Calculated properties

Cs2GeF2Cl4 (space group I4/mmm), +1% biaxial strain in the (001) plane by HSE06 => theoretical minimum direct energy gap 4.627 eV
wurtzite gallium phosphide, +1.6% [11-20] uniaxial strain, lateral dimensions fixed by HSE06 => theoretical minimum direct energy gap 2.024 eV [experiment: GaP (P63mc): band gap = 2.19 eV (nanostructure, film, 10 K, photoluminescence excitation)]
Au2HgSiS3Se (space group Cm) by evGW0@PBEsol => theoretical minimum direct energy gap 1.639 eV
BaWSe4 (space group I41/amd), +2% biaxial strain parallel to (001) by DD-RSH-CAM => theoretical minimum direct energy gap 2.404 eV
Li2Ba2ZrS5 (space group C2/m), -0.5% biaxial strain parallel to (001) by WC => theoretical minimum direct energy gap 1.145 eV
InAl2Se3 (space group C2/m), using the InAl2Te3 cell parameters by DD-r2SCANH => theoretical minimum direct energy gap 2.406 eV
NaAlAsH (space group P63mc), ε_[11-20] = +2%, uniaxial by DD-PBE0 => theoretical minimum direct energy gap 3.343 eV
Al4S4TeSe (space group Imm2) by PBEsol => theoretical minimum direct energy gap 2.618 eV
Cs6Te2SeS (space group P3) by DD-PBE0 => theoretical minimum direct energy gap 3.614 eV
BaSn2N2 (space group R-3m) by r2SCANh => theoretical minimum direct energy gap 0.686 eV
rutile tin dioxide (space group P42/mnm) by HSE06 => theoretical minimum direct energy gap 2.839 eV [experiment: band gap = 3.6 eV (bulk)]
InGa3Al2As6 (space group P3m1) by WC => theoretical minimum direct energy gap 0.159 eV
InB3N4 (space group P-4m2) by r2SCAN => theoretical minimum direct energy gap 1.862 eV
Rb2Pt3Te4 (space group Fmmm), using the Cs2Pt3Te4 cell parameters by PBEsol => theoretical minimum direct energy gap 1.012 eV
cadmium cyanamide (CdCN2) (space group R-3m), ε_[1-100] = +1.5%, uniaxial by r2SCAN => theoretical minimum direct energy gap 2.722 eV
MgHg2Pb2S5 (space group Imm2) by GW (G₀W₀@PBEsol) => theoretical minimum direct energy gap 1.396 eV
Cu2In2S3Te (space group C2) by HSE06 => theoretical minimum direct energy gap 1.164 eV, mh* (harmonic average over directions) 0.444 mₑ
bismuth niobate (BiNbO4) (space group Cmc21) by PBEsol0 => theoretical minimum direct energy gap 4.630 eV [experiment: BiNbO4 (P-1): optical gap = 3.36 eV (at an unstated temperature, by diffuse reflectance, on a polycrystal)]
KTaAs2 (space group I-42d), -0.8% biaxial strain in the (001) plane by GW (G₀W₀@HSE06) => theoretical minimum direct energy gap 1.209 eV
NaMgP (space group P-6m2) by SCAN => theoretical minimum direct energy gap 1.425 eV
MgPtO3 (space group Cmcm) by HSE06 => theoretical minimum direct energy gap 3.562 eV
CsIn3Br4 (space group Cmmm) by HSE06 => theoretical minimum direct energy gap 2.492 eV
ordered InSb0.75P0.25 (space group Cm) by HISS => theoretical minimum direct energy gap 0.391 eV
InAlP2 (space group P3m1), -1.5% uniaxial strain along [0001] by GW (G₀W₀@r2SCAN) => theoretical minimum direct energy gap 2.550 eV [experiment: Al0.5In0.5P (alloy, F-43m): smallest direct gap = 2.61 eV (film, 6e+17 carriers per cm³, p-type cladding layer in laser structure, photoreflectance)]
MgZnHg4Se4Te2 (space group Cm), at 8 gigapascals by TASK => theoretical minimum direct energy gap 1.451 eV
Sc4S4TeSe (space group Imm2) by HSE06 => theoretical minimum direct energy gap 2.570 eV
InGa2AlAs4 (space group P3m1) by HSEsol => theoretical minimum direct energy gap 0.985 eV
TiOsTe (space group F-43m) by LDA => theoretical minimum direct energy gap 0.617 eV
GaHBr (space group C2/m) by WC => theoretical minimum direct energy gap 2.159 eV
Sr3Ti2GeO9 (space group P-3m1) by HSE06 => theoretical minimum direct energy gap 4.148 eV
Hg2Be3S5 (space group R3m) by evGW0@r2SCAN => theoretical minimum direct energy gap 1.982 eV
β-cristobalite silica (space group I-42d), shear strain of +1.5% between the [110] and [001] directions by HSE06 => theoretical minimum direct energy gap 7.577 eV, E(ε) − E(0) 0.310 meV atom⁻¹, shear stress 0.418 GPa [experiment: unstrained SiO2 (P42/mnm): optical gap = 8.75 eV (single crystal, 290 K, optical absorption threshold)]